Computed values

| compound | space group | functional | f ion's valence in the Hubbard-I limit | energy to bring an electron from the filled bands into the f shell, in the Hubbard-I limit [eV] |
|---|---|---|---|---|
| LiSmCu2P2 | P-3m1 | the Hubbard-I limit (on PBEsol, with multiplets scaled to measurement) | 3 | 1.5 |
| NaTmTe2 | R-3m | the Hubbard-I limit (on PBEsol, with multiplets scaled to measurement) | 3 | 2.2 |